{"compound": "cerussite (PbCO₃)", "space_group": "Pnma", "method": "HSE06", "volume [Å³/atom]": 13.7, "measured": "volume = 13.50 Å³/atom (diffraction)"}
{"compound": "xenotime TbPO₄", "method": "optB86b-vdW", "volume [Å³/atom]": 12.1, "measured": "volume = 12.13 Å³/atom (diffraction)"}
{"compound": "monoclinic KEuSiS₄", "space_group": "P2₁", "method": "revPBE", "volume [Å³/atom]": 28.3, "measured": "volume = 24.64 Å³/atom (170 K, diffraction)"}
{"compound": "hexagonal GeO₂", "method": "RPBE", "volume [Å³/atom]": 15.1, "measured": "volume = 13.54 Å³/atom (298 K, diffraction)"}
{"compound": "chalcopyrite AgInS₂", "method": "r2SCAN+D3", "volume [Å³/atom]": 24.2, "measured": "volume = 24.16 Å³/atom (diffraction)"}
{"compound": "hexagonal Be₃Al₂Si₆O₁₈", "space_group": "P6/mcc", "method": "vdW-DF3-opt2", "volume [Å³/atom]": 11.9, "measured": "volume = 11.64 Å³/atom (diffraction)"}
{"compound": "SmPO4", "space_group": "P21/c", "method": "B3LYP", "volume [Å³/atom]": 12.2, "measured": "volume = 11.85 Å³/atom (diffraction)"}
{"compound": "orthorhombic Cs₂Hg₃S₄", "space_group": "Ibam", "method": "vdW-DF3-opt2", "volume [Å³/atom]": 29.2, "measured": "volume = 29.19 Å³/atom (293 K, diffraction)"}
{"compound": "pyrochlore Sn₂Ta₂O₇", "method": "SCAN", "volume [Å³/atom]": 13.6, "measured": "volume = 13.08 Å³/atom (diffraction)"}
{"compound": "sillenite Bi₁₂TiO₂₀", "method": "rev-vdW-DF2", "volume [Å³/atom]": 16.2, "measured": "volume = 16.09 Å³/atom (293 K, diffraction)"}
{"compound": "gamma-WO₃", "method": "revPBE", "volume [Å³/atom]": 14.6, "measured": "volume = 13.22 Å³/atom (diffraction)"}
{"compound": "hexagonal Gd₅Si₃", "space_group": "P6₃/mcm", "method": "RPBE", "volume [Å³/atom]": 26.3, "measured": "volume = 25.19 Å³/atom (diffraction)"}
{"compound": "tetragonal CsO₂", "method": "r²SCAN", "volume [Å³/atom]": 24.1, "measured": "volume = 24.55 Å³/atom (diffraction)"}
{"compound": "hexagonal CsMnBr₃", "space_group": "P6₃/mmc", "method": "r2SCAN0", "volume [Å³/atom]": 33.4, "measured": "volume = 32.76 Å³/atom (diffraction)"}
{"compound": "CaCu5-type LaNi₅", "method": "LDA", "volume [Å³/atom]": 13.2, "measured": "volume = 14.42 Å³/atom (diffraction)"}
{"compound": "orthorhombic BeSiN₂", "space_group": "Pna2₁", "method": "RPBE", "volume [Å³/atom]": 8.6, "measured": "volume = 8.36 Å³/atom (diffraction)"}
{"compound": "B2 HfRu", "space_group": "Pm-3m", "method": "SCAN", "volume [Å³/atom]": 16.5, "measured": "volume = 16.90 Å³/atom (diffraction)"}
{"compound": "fluorite ThO₂", "method": "MS2", "volume [Å³/atom]": 14.4, "measured": "volume = 14.63 Å³/atom (diffraction)"}
{"compound": "orthorhombic PbBr₂", "method": "vdW-DF2", "volume [Å³/atom]": 34.6, "measured": "volume = 30.32 Å³/atom (diffraction)"}
{"compound": "L21 Co₂MnSi", "method": "LAK", "volume [Å³/atom]": 11.3, "measured": "volume = 11.09 Å³/atom (diffraction)"}
{"compound": "monoclinic SrHI₃O₉", "space_group": "P2₁/c", "method": "r²SCAN", "volume [Å³/atom]": 15.0}
{"compound": "Ca3Cr2Si3O12", "space_group": "Ia-3d", "method": "PBE0", "volume [Å³/atom]": 10.8, "measured": "volume = 10.79 Å³/atom (diffraction)"}
{"compound": "L21 Ni₂VGa", "method": "BEEF-vdW", "volume [Å³/atom]": 12.4, "measured": "volume = 12.23 Å³/atom (diffraction)"}
{"compound": "FeB-type TiB", "method": "revPBE+D3", "volume [Å³/atom]": 10.1, "measured": "volume = 10.67 Å³/atom (diffraction)"}
{"compound": "monoclinic LaVI₅O₁₆", "space_group": "P2₁/c", "method": "HSE06", "volume [Å³/atom]": 15.7, "measured": "volume = 15.52 Å³/atom (293 K, diffraction)"}
{"compound": "tetragonal Mo₂N", "space_group": "I4₁/amd", "method": "HSEsol", "volume [Å³/atom]": 11.5, "measured": "volume = 11.76 Å³/atom (diffraction)"}
{"compound": "joegoldsteinite (MnCr₂S₄)", "method": "PBE+D3", "remark": "D3 may have made this false", "volume [Å³/atom]": 17.7, "measured": "volume = 18.45 Å³/atom (diffraction)"}
{"compound": "NiAs-type PtPb", "method": "r2SCAN+D4", "volume [Å³/atom]": 22.1, "measured": "volume = 21.49 Å³/atom (diffraction)"}
{"compound": "spinel CdFe2O4", "space_group": "Fd-3m", "method": "r2SCAN+D3", "volume [Å³/atom]": 11.7}
{"compound": "monoclinic TaCl₅", "space_group": "C2/m", "method": "r2SCAN-L", "volume [Å³/atom]": 27.9, "measured": "volume = 26.38 Å³/atom (193 K, diffraction)"}
{"compound": "orthorhombic Sr₂SnSe₅", "space_group": "P2₁2₁2", "method": "r²SCAN", "volume [Å³/atom]": 27.6, "measured": "volume = 26.99 Å³/atom (293 K, diffraction)"}
{"compound": "X2-Y₂SiO₅", "method": "PBE", "volume [Å³/atom]": 13.8, "measured": "volume = 13.32 Å³/atom (diffraction)"}